compound & symmetry & case & functional & result & expt. \\
\hline
PtS2 & P-3m1 & +2% uniaxial strain along [1-100] & PBE+D3(BJ) & cell length a 3.628 angstrom; unit cell dimension c 4.627 angstrom; D_calc 8.271 g/cc; mean NN distance 2.393 angstrom; minimum first-shell coordination distance d_min of Pt 2.393 angstrom; distance from Pt to its farthest first-shell neighbor 2.408 angstrom & unstrained PtS2 (CdI2 type, P-3m1): a = 3.544, c = 5.029 Å; unstrained PtS2 (P-3m1): density 7.66 g/cm³ (298 K) \\
BaPbTi2O6 & Pmm2 & +1.5% biaxial strain in the (001) plane & PBEsol & cell length a 3.992 angstrom; b lattice parameter 7.968 angstrom; unit cell dimension c 4.011 angstrom; D_calc 6.980 g/cc; mean NN distance 2.059 angstrom; minimum first-shell coordination distance d_min of Ba 2.776 angstrom & - \\
Nb2O5 & Cmmm & -0.8% uniaxial strain along [100] & PBEsol & cell length a 3.800 angstrom; b lattice parameter 13.09 angstrom; unit cell dimension c 3.857 angstrom; D_calc 4.600 g/cc; mean NN distance 1.929 angstrom; minimum first-shell coordination distance d_min of O 1.899 angstrom & unstrained Nb2O5 (phase not stated): density 4.6 g/cm³ (given as specific gravity) \\
MoReS2Te2 & Imm2 & +2.4% biaxial strain in the (001) plane & r2SCAN & cell length a 7.192 angstrom; b lattice parameter 7.523 angstrom; unit cell dimension c 9.972 angstrom; D_calc 7.405 g/cc; mean NN distance 2.499 angstrom; minimum first-shell coordination distance d_min of Re 2.343 angstrom & - \\
Hg2AsF & P-6m2 & +0.75% biaxial strain in the (0001) plane & PBE & cell length a 4.625 angstrom; unit cell dimension c 5.381 angstrom; D_calc 8.247 g/cc; mean NN distance 2.670 angstrom; minimum first-shell coordination distance d_min of As 2.670 angstrom; distance from As to its farthest first-shell neighbor 2.691 angstrom & - \\
ZrSn3O8 & Fmm2 & at 3 GPa & PBEsol & cell length a 6.363 angstrom; b lattice parameter 14.63 angstrom; unit cell dimension c 14.70 angstrom; D_calc 2.791 g/cc; mean NN distance 1.907 angstrom; avg. NN distance at the Zr site (4 neighbors) 1.918 angstrom & - \\
zinc-blende AlAs & F-43m & - & PBEsol & cell length a 5.680 angstrom; D_calc 3.694 g/cc; mean NN distance 2.459 angstrom; min. NN distance for Al 2.459 angstrom & a = 5.66 Å (cubic, single crystal, 300 K), density 3.76 g/cm³ (zincblende, calculated from lattice parameter) \\
Pt2ZnAg & P4/mmm & - & PBEsol & cell length a 3.955 angstrom; unit cell dimension c 3.820 angstrom; D_calc 15.66 g/cc; mean NN distance 2.749 angstrom; minimum first-shell coordination distance d_min of Ag 2.749 angstrom; distance from Ag to its farthest first-shell neighbor 2.796 angstrom & - \\
Li2Mn3F8 & R-3m & - & rev-vdW-DF2 & cell length a 6.269 angstrom; unit cell dimension c 15.12 angstrom; D_calc 3.200 g/cc; mean NN distance 2.012 angstrom & - \\
BaMo6S8 & R-3 & +1.6% biaxial strain in the (0001) plane & PBEsol & cell length a 9.302 angstrom; unit cell dimension c 11.67 angstrom; D_calc 5.522 g/cc; mean NN distance 2.436 angstrom; minimum first-shell coordination distance d_min of S 2.368 angstrom; distance from S to its farthest first-shell neighbor 2.593 angstrom & unstrained BaMo6S8 (Chevrel phase, rhombohedral, R-3): a = 9.297, c = 11.773 Å (295 K, neutron powder diffraction) \\
TeI2 & P42/mnm & - & r2SCAN+D3(BJ) & cell length a 8.487 angstrom; unit cell dimension c 4.095 angstrom; D_calc 4.294 g/cc; mean NN distance 2.986 angstrom & - \\
TiMo & R-3m & at 1.5 GPa & r2SCAN & cell length a 3.030 angstrom; unit cell dimension c 12.12 angstrom; D_calc 7.437 g/cc; mean NN distance 2.672 angstrom; minimum first-shell coordination distance d_min of Mo 2.672 angstrom; distance from Mo to its farthest first-shell neighbor 3.030 angstrom & - \\
Sr2TiNbO6 & P4/mmm & -2.4% biaxial strain in the (110) plane & PBEsol & cell length a 3.953 angstrom; unit cell dimension c 7.726 angstrom; D_calc 5.671 g/cc; mean NN distance 2.097 angstrom; minimum first-shell coordination distance d_min of Ti 1.913 angstrom; distance from Ti to its farthest first-shell neighbor 1.977 angstrom & - \\
CoSi3P3 & P21 & - & PBE & cell length a 5.925 angstrom; b lattice parameter 5.724 angstrom; unit cell dimension c 12.79 angstrom; ∠(a, c) of the conventional cell 90.10 degrees & a = 5.899, b = 5.703, c = 12.736 Å (single crystal, single-crystal X-ray diffraction, on the paper's own axes) \\
Ti2NbVSi4 & Pmm2 & - & PBE & cell length a 3.513 angstrom; b lattice parameter 7.541 angstrom; unit cell dimension c 4.417 angstrom; D_calc 4.995 g/cc; mean NN distance 2.569 angstrom & - \\
Sr2CuO3 & Immm & - & PBE & cell length a 3.552 angstrom; b lattice parameter 3.978 angstrom; unit cell dimension c 12.70 angstrom; D_calc 5.308 g/cc; mean NN distance 2.154 angstrom; minimum first-shell coordination distance d_min of Cu 1.965 angstrom & a = 3.503, b = 3.916, c = 12.716 Å (diffraction, on the paper's own axes) \\
Sn5CdO6 & Pmm2 & - & PBE+D3(BJ) & cell length a 3.855 angstrom; b lattice parameter 11.40 angstrom; unit cell dimension c 4.671 angstrom; D_calc 6.486 g/cc; mean NN distance 2.194 angstrom; minimum first-shell coordination distance d_min of Cd 2.246 angstrom & - \\
CdZnS2 & P3m1 & +1% uniaxial strain along [11-20] & PBE & cell length a 4.004 angstrom; unit cell dimension c 6.616 angstrom; D_calc 4.343 g/cc; mean NN distance 2.411 angstrom; minimum first-shell coordination distance d_min of Zn 2.351 angstrom; distance from Zn to its farthest first-shell neighbor 2.431 angstrom & - \\
SbAs & R3m & - & r2SCAN & cell length a 4.068 angstrom; unit cell dimension c 11.08 angstrom; D_calc 6.167 g/cc; mean NN distance 2.729 angstrom & a = 4.066, c = 10.889 Å (single crystal, 295 K, single-crystal X-ray diffraction); SbAs (hexagonal, R-3m): density 6 g/cm³ (298 K) \\
AlBNAs & P-6m2 & at 3 GPa & PBE+D3(BJ) & cell length a 3.239 angstrom; unit cell dimension c 6.088 angstrom; D_calc 3.804 g/cc; mean NN distance 1.870 angstrom; minimum first-shell coordination distance d_min of As 1.870 angstrom; distance from As to its farthest first-shell neighbor 1.870 angstrom & - \\
GaAlNP & Pmm2 & - & PBE & cell length a 3.510 angstrom; b lattice parameter 3.573 angstrom; unit cell dimension c 4.948 angstrom; D_calc 3.792 g/cc; mean NN distance 2.084 angstrom; minimum first-shell coordination distance d_min of N 1.975 angstrom & - \\
AgCu2Sn & Pm & +2.4% uniaxial strain along [001] & r2SCAN & cell length a 4.806 angstrom; b lattice parameter 4.373 angstrom; unit cell dimension c 6.053 angstrom; D_calc 9.235 g/cc; mean NN distance 2.670 angstrom; minimum first-shell coordination distance d_min of Cu 2.613 angstrom & - \\
TaMo3S8 & P-6m2 & - & PBE+D3(BJ) & cell length a 3.188 angstrom; unit cell dimension c 24.04 angstrom; D_calc 5.692 g/cc; mean NN distance 2.416 angstrom; minimum first-shell coordination distance d_min of Mo 2.406 angstrom; distance from Mo to its farthest first-shell neighbor 2.407 angstrom & - \\
TiIrO4 & I-4m2 & +1% uniaxial strain along [110] & PBE & cell length a 3.869 angstrom; unit cell dimension c 9.828 angstrom; D_calc 6.865 g/cc; mean NN distance 1.981 angstrom; minimum first-shell coordination distance d_min of Ir 1.984 angstrom; distance from Ir to its farthest first-shell neighbor 2.049 angstrom & - \\